Calculated properties

ZnMoN$_{2}$ [P6$_{3}$mc] by HSE06 hybrid DFT -> computed VBM–CBM gap 0.56 eV
LuCuCdAs$_{2}$ [P3m1], on the lattice of LuCuZnAs2 by HSEsol -> computed VBM–CBM gap 0.49 eV
Cu$_{5}$Co$_{7}$ [P3m1] by HSE06 hybrid DFT -> computed VBM–CBM gap 0.00 eV
C$_{30}$H$_{36}$Br$_{2}$N$_{2}$O$_{4}$ [P$\bar{1}$] by HSE06+D3 -> computed VBM–CBM gap 2.68 eV
Zr$_{2}$TiWSi$_{4}$ [Pm], +2.25% biaxial strain in the (001) plane by SCAN -> computed VBM–CBM gap 0.00 eV
LuBiO$_{2}$ [R$\bar{3}$m], +1.5% uniaxial strain along [0001] by HSE06 hybrid DFT -> computed VBM–CBM gap 0.00 eV
Fe$_{3}$Au$_{8}$ [C2/m], spins ferromagnetic by HSE06 hybrid DFT -> computed VBM–CBM gap 0.00 eV
pyrochlore Bi2Sn2O7 [Fd-3m], -1% biaxial strain in the (110) plane by DD-r2SCANH -> computed VBM–CBM gap 4.27 eV; vs experiment: unstrained Bi2Sn2O7 (phase not stated): optical gap = 2.79 eV (powder, direct-transition Tauc plot, UV-vis diffuse reflectance)
CrPt$_{2}$In [P4/mmm] by MN15-L -> computed VBM–CBM gap 0.00 eV
MgCd2ZnO4 [Pmm2] by DFT-LDA -> computed VBM–CBM gap 0.00 eV
Ba2ZnS3 [Pnma], +0.8% biaxial strain in the (001) plane by optB88-vdW -> computed VBM–CBM gap 2.00 eV; vs experiment: unstrained Ba2ZnS3 (Pnma): band gap = 3.18 eV (powder, optical absorption spectrum)
Na2AgTlF6 [R3], -1% biaxial strain in the (11-20) plane by DFT-LDA -> computed VBM–CBM gap 1.00 eV
InGaSc$_{5}$Sb$_{7}$ [R3m] by HSE06 hybrid DFT -> computed VBM–CBM gap 0.80 eV
Ca$_{2}$BiI [R$\bar{3}$m], on the lattice of Sr2BiI by HSE06 hybrid DFT -> computed VBM–CBM gap 1.67 eV
NbAs$_{6}$O$_{12}$ [R$\bar{3}$] by HSE06 hybrid DFT -> computed VBM–CBM gap 0.00 eV
SbCuTe$_{2}$ [P2$_{1}$/m] by r2SCAN meta-GGA -> computed VBM–CBM gap 0.19 eV